crystal & space group & case & expt. & method & remark & aggregate shear-wave velocity V_S [km s⁻¹] & θ_D from the mean sound velocity [K] \\
\hline
RuAl₂ & Pnma, no. 62 & - & RuAl2 (orthorhombic TiSi2 type, Fddd): Debye temperature 520 K (ceramic, from elastic constants, ultrasonic pulse echo) & r²SCAN & - & 3.906 & 539.3 \\
Ti₂NiAl₃ & R-3m, no. 166 & constrained to the Hf₂NiAl₃ lattice & - & r²SCAN & - & 4.296 & 558.3 \\
SrPt4Sn & F-43m & - & - & PBEsol & doubtful & 1.296 & 165.4 \\
MgLi₂SiS₄ & Ama2, no. 40 & - & - & PET-OMat-S (machine-learned potential) & - & 2.326 & 281.3 \\
HfMnRhFe & P4₂22, no. 93 & - & - & SevenNet-l3i5 (machine-learned potential) & - & 1.749 & 241.1 \\
Fe3PtNi12 & P4/mmm & - & - & PBEsol & - & 3.229 & 484.6 \\
AlB₄N₅ & I-4, no. 82 & - & - & GFN1-xTB (tight binding) & - & 8.021 & 1387 \\
FePdSe₄ & P-1, no. 2 & - & - & PET-OMat-S (machine-learned potential) & - & 2.550 & 321.6 \\
MnCo₂Pt₉ & P4/mmm, no. 123 & - & - & PBEsol & - & 2.375 & 326.8 \\
Zr2TiCo3Cu6 & Cmcm & - & - & EAM (force field) & doubtful: it relaxed to a cell whose proportions differ from the given one's by over 8% & 1.737 & 247.3 \\
Cs4AsI & Imma & - & - & PET-MAD-S 1.6 (machine-learned potential) & - & 0.867 & 74.86 \\
Au2AlGaSSe3 & P1 & - & - & PBEsol & - & 1.500 & 175.7 \\
YIn₃AlN₅ & Imm2, no. 44 & - & - & PBEsol & - & 2.791 & 380.6 \\
AsInO₃ & Pnma, no. 62 & - & - & r²SCAN & - & 3.112 & 444.6 \\
MnCo2Al3 & I4/mmm & - & - & PBEsol & - & 4.277 & 623.8 \\
YCuSe₂ & C2/m, no. 12 & - & - & r²SCAN & - & 2.266 & 263.8 \\
Co₄Ni₃ & I4/mmm, no. 139 & - & - & PBEsol & - & 3.480 & 530.0 \\
Pb₂Cd₂SnSe₅ & P-1, no. 2 & P-1-type order, 60% pairs of dissimilar atoms & - & MACE-MPA-0 (machine-learned potential) & - & 1.649 & 182.9 \\
NaAgGaAlO₄ & C2, no. 5 & - & - & SevenNet-l3i5 (machine-learned potential) & - & 2.608 & 367.7 \\
LaLuSi₂ & Amm2, no. 38 & - & - & PBEsol & - & 2.695 & 316.7 \\
Sr₄As₂ClBr & Imma, no. 74 & - & - & PET-MAD-S 1.6+D3(BJ) (machine-learned potential) & - & 2.398 & 251.8 \\
radium oxide & P6₃/mmc, no. 194 & - & - & PBEsol & - & 1.701 & 203.0 \\
FeCo₄Pt & P6/mmm, no. 191 & - & - & PBEsol & - & 2.777 & 410.4 \\
MgCd2ZnTe4 & Pmm2 & - & - & PBEsol & - & 1.698 & 178.2 \\